Calculated properties

formula & symmetry & system & experiment & functional & remark & average volume per atom [Å3/atom] \\
\hline
YTlSSe & P-6m2 & - & - & SevenNet-l3i5 (machine-learned potential) & - & 28.1 \\
Hf$_{2}$MgTi & P4/mmm & - & - & HSE06 & - & 21.3 \\
C$_{2}$SiTiW$_{2}$ & Amm2 & - & - & r2SCAN & - & 12.3 \\
ClSbTe & P6$_{3}$mc & - & - & rev-vdW-DF2 & - & 31.2 \\
Hg$_{6}$SeTe$_{5}$ & P3m1 & - & - & Stillinger-Weber (force field) & - & 32.7 \\
F$_{3}$KLi$_{2}$ & Immm & +0.8% biaxial strain in the (010) plane & - & HISS & - & 11.6 \\
Fe$_{2}$HfMn$_{2}$Si$_{4}$Zr & C222 & - & - & PET-OMat-S (machine-learned potential) & - & 14.1 \\
ordered Si$_{0.5}$Ge$_{0.5}$ & P3m1 & - & - & r2SCAN & - & 21.3 \\
Sr2NiCuSb2 & P-6m2 & +2.4% biaxial strain in the (0001) plane & - & MACE-MPA-0 (machine-learned potential) & - & 26.7 \\
cubic O$_{3}$Re & - & at 6 GPa & O3Re (Pm-3m) at ambient pressure: volume 13.02 Å³/atom (diffraction) & HSEsol & - & 12.5 \\
In3GaSe2S2 & R3m & at 6 GPa & - & r2SCAN+D3(BJ) & - & 23.4 \\
BaLaIr2Ge2 & P4mm & - & - & r2SCAN & - & 24.2 \\
B27 SiTi & - & +1.6% biaxial strain in the (100) plane & - & SCAN & - & 15.0 \\
CrF$_{6}$Zn & R$\bar{3}$ & - & - & MACE-MPA-0 (machine-learned potential) & - & 13.7 \\
CaNiC & P42/mmc & - & - & PBEsol & - & 15.4 \\
In3AlAs2Sb2 & Pmm2 & +1% uniaxial strain along [010] & - & LDA & - & 29.3 \\
Cd2HgZn3Te6 & P3m1 & - & - & MACE-MPA-0+D3(BJ) (machine-learned potential) & - & 31.8 \\
PRbZn & P$\bar{6}$m2 & - & - & MACE-MPA-0+D3(BJ) (machine-learned potential) & - & 26.0 \\
GaN & P4$_{2}$/mnm & - & GaN (P63mc): volume 11.52 Å³/atom (diffraction) & PET-OMAD-S (machine-learned potential) & - & 11.9 \\
CoIrSi$_{2}$Y & I$\bar{4}$m2 & - & - & optB88-vdW & - & 15.9 \\
As$_{3}$CuGe$_{2}$ & Cc & - & - & PET-MAD-S 1.6 (machine-learned potential) & - & 22.1 \\
CdGeP$_{2}$ chalcopyrite & - & - & volume 22.15 Å³/atom (diffraction) & HSEsol & - & 21.9 \\
Hg4Ag3 & I4/mmm & - & - & HISS & - & 20.3 \\
ordered MgS$_{0.5}$Te$_{0.5}$ & R3m & +1.5% biaxial strain in the (0001) plane & - & r2SCAN & - & 28.3 \\
AgGa$_{2}$KS$_{4}$ & I$\bar{4}$2m & - & - & r2SCAN & - & 23.8 \\
AsCdInS & R3m & +0.75% uniaxial strain along [0001] & - & r2SCAN-L & - & 27.4 \\
AgCs$_{3}$F$_{6}$ & P$\bar{1}$ & at 4 GPa & - & PBEsol & doubtful: the cells may be in different spin or electronic states, so their differences needn't come from the stated change & 19.3 \\
CrO$_{2}$Sb$_{2}$Se$_{3}$ & I4/mmm & - & - & PBEsol & - & 17.5 \\
L21 MnPd$_{2}$Sn & - & - & volume 16.25 Å³/atom (diffraction) & MACE-MPA-0 (machine-learned potential) & - & 16.5 \\
cubic inverse perovskite OSiSr$_{3}$ & - & - & OSiSr3 (Pnma): volume 25.54 Å³/atom (diffraction) & PBEsol+D3(BJ) & - & 24.1 \\
Cu$_{2}$LaLuO$_{2}$Se$_{2}$ & P4mm & +2% biaxial strain in the (100) plane & - & PBEsol & - & 16.8 \\
AsAuCuO$_{4}$ & I$\bar{4}$ & - & - & PBEsol & - & 12.9 \\